First-principles data

Q: What does r2SCAN give for SrAu$_{2}$Ge$_{2}$ (P4/nmm)?
A: The density of states within about 0.2 eV of the Fermi level is 0.398 states/eV per atom.

Q: What does r²SCAN+D3(BJ) give for a 2D form of Bi$_{2}$SSeI$_{2}$ (Pm) (2 monolayers)?
A: The mean electron mass is 0.26 m_e.

Q: What does r²SCAN+D3(BJ) give for a sheet of NbSn2S4Se2 (C2/m) (3 layers)?
A: The mean distance to the nearest neighbour is 2.541 Å, the height between the outermost atoms is 15.06 Å and the mean spacing of the layers is 5.959 Å.

Q: What does HSE06 give for Ru2CoAl3 (P4/mmm)?
A: The density of states within about 0.4 eV of the Fermi level is 0.416 states/eV per atom.

Task: estimate the SevenNet-l3i5 (machine-learned potential) result for IrSbS (Pca21).
Answer: volume 19.0 Å³/atom
Experimentally, it has a volume of 18.23 Å³/atom (diffraction).

Task: estimate the TM result for a substitutional Pd impurity at the Ge site (next to 3 Co and 6 Ti) in TiCoGe (P31m) (substitution level 1/9).
Answer: density of states within about 0.4 eV of the Fermi level 0.621 states/eV per atom, spin polarisation near the Fermi level 11.52 %, net spin moment of the cell 7.433 μB and largest spin moment on one atom 1.225 μB

Q: What does HSE06 give for the (100) surface of LaAgO (P4/nmm) (8.0 Å film)?
A: The computed smallest direct gap is 0.155 eV.

Task: estimate the r2SCAN result for the (110) facet of Zr$_{2}$TiCu (P4/mmm) (6.5-Å-thick slab).
Answer: work function 3.83 eV

Task: estimate the revPBE0 result for Ag$_{2}$SbAlTe$_{4}$ (I$\bar{4}$).
Answer: computed widest gap near the Fermi level 1.916 eV and computed gap between filled and empty levels 1.916 eV

Task: estimate the HSE06 result for a substitutional Cr impurity at the Mn site in Sr$_{2}$MnTe$_{2}$F$_{2}$ (P$\bar{4}$m2) (substitution level 1/4) (remark: doubtful: it includes the strain energy of another functional's geometry).
Answer: substitution energy 1.26 eV

Q: What does HSEsol give for a thin (110)-oriented layer of Co$_{2}$ZnSi (ca. 11 Å thick, in the ordered crystal's own setting, outermost Co sites occupied by Fe) (remark: doubtful)?
A: The work function is 4.63 eV.

Q: What does HSE06 give for the (100) surface of BaSrMgAs2 (Cmc21) (4.5 Å film)?
A: The electron affinity is 1.46 eV.

Task: estimate the PBEsol result for a (110) film of Ca2PdAu (about 10 Å thick, with Sc for the outermost Ca).
Answer: work function 3.55 eV

Q: What does vdW-DF-cx give for a substitutional As impurity at the Se site in VZrS$_{2}$Se$_{2}$ (P$\bar{3}$m1) (25% As substitution)?
A: The density of states within about 0.4 eV of the Fermi level is 0.469 states/eV per atom, the spin polarisation near the Fermi level is 30.70 %, the net spin moment of the cell is 1.058 μB and the largest spin moment on one atom is 1.209 μB.

Q: What does PBEsol give for a neutral Sb vacancy in LaPtSbO6 (P312) (54-atom cell)?
A: The net spin moment of the cell is 0.904 μB and the largest spin moment on one atom is 0.071 μB.

Task: estimate the r2SCAN result for a neutral Sr vacancy in Ba2SrNBi (P4/mmm) (30-atom cell).
Answer: mean outward shift of the defect site's first shell of neighbours 0.245 Å and largest shift of a host atom 0.424 Å

Task: estimate the r2SCAN result for the (11$\bar{2}$0) facet of KScSe$_{2}$ (P$\bar{3}$m1) (13.7-Å-thick slab).
Answer: surface energy 0.54 J/m2

Task: estimate the LDA result for a substitutional C impurity at the O site in zinc orthosilicate-II (substitution level 1/16) (remark: doubtful: it includes the strain energy of another functional's geometry).
Answer: substitution energy 8.15 eV

Task: estimate the r²SCAN+SOC result for the (10$\bar{1}$0) facet of Sc$_{2}$SiTe (R$\bar{3}$m) (5.7-Å-thick slab) (remark: doubtful: it includes the strain energy of another functional's geometry).
Answer: surface energy 1.20 J/m2

Q: What does r2SCAN give for the (11$\bar{2}$0) facet of 2H-barium nickel trioxide (8.4-Å-thick slab)?
A: The electron affinity is 4.19 eV.

Task: estimate the r²SCAN+SOC result for a substitutional Mo impurity at the Ti site (next to 12 Nb and 2 Ti) in Ti$_{3}$Nb$_{13}$ (Amm2) (substitution level 1/6) (remark: doubtful: it includes the strain energy of another functional's geometry).
Answer: substitution energy -0.38 eV

Q: What does r2SCAN give for a substitutional Sn impurity at the Ga site in AgCu$_{2}$GaS$_{4}$ (I$\bar{4}$2m) (substitution level 1/4)?
A: The lattice constant a is 5.465 Å, the lattice constant c is 10.49 Å, the mean distance from the doped site to its 4 nearest neighbours is 2.427 Å and the change in volume per atom is 1.826 %.

Task: estimate the PET-OMAD-S (machine-learned potential) result for MoPtPd (Imm2).
Answer: volume 14.7 Å³/atom

Q: What does PET-OMat-S (machine-learned potential) give for the (11-20) surface of CdHg2Zn2S5 (R3m) (4.0 Å film)?
A: The surface energy is 0.17 J/m2.

Q: What does r2SCAN give for the (110) surface of Mg4CuO5 (I4/mmm) (6.3 Å film)?
A: The net moment is 0.10 μB/atom.

Q: What does HSE06 give for Hf$_{6}$GaSb$_{2}$ (P$\bar{6}$2m)?
A: The volume is 21.2 Å³/atom.

Q: What does rSCAN give for BaAg$_{2}$GeS$_{4}$ (I222) (remark: doubtful: it includes the strain energy of another functional's geometry)?
A: The energy of formation is -0.93 eV/atom.

Task: estimate the HSE06 result for the (110) facet of Pb$_{2}$Sn$_{4}$S$_{3}$Se$_{3}$ (P2/m) (3.6-Å-thick slab).
Answer: computed band gap 1.07 eV

Q: What does SevenNet-l3i5 (machine-learned potential) give for Ba substituting for Ce in CeMnNi4 (F-43m) (1 in 4)?
A: The substitution energy is 3.38 eV.

Task: estimate the r2SCAN result for the (010) facet of Lu$_{2}$ZrO$_{5}$ (Cmcm) (10.9-Å-thick slab).
Answer: surface energy 1.32 J/m2

Q: What does r2SCAN give for the neutral Mn vacancy in Yb$_{2}$MnSe$_{4}$ (Fd$\bar{3}$m) (28-atom supercell, referenced to the pure elements) (remark: doubtful: it includes the strain energy of another functional's geometry)?
A: The defect formation energy is 3.35 eV.

Q: What does M08-SO give for As substituting for N (site 2 of 4) in ScIn3N4 (R3m) (1 in 16)?
A: The computed widest gap near the Fermi level is 2.476 eV and the computed gap between filled and empty levels is 2.476 eV.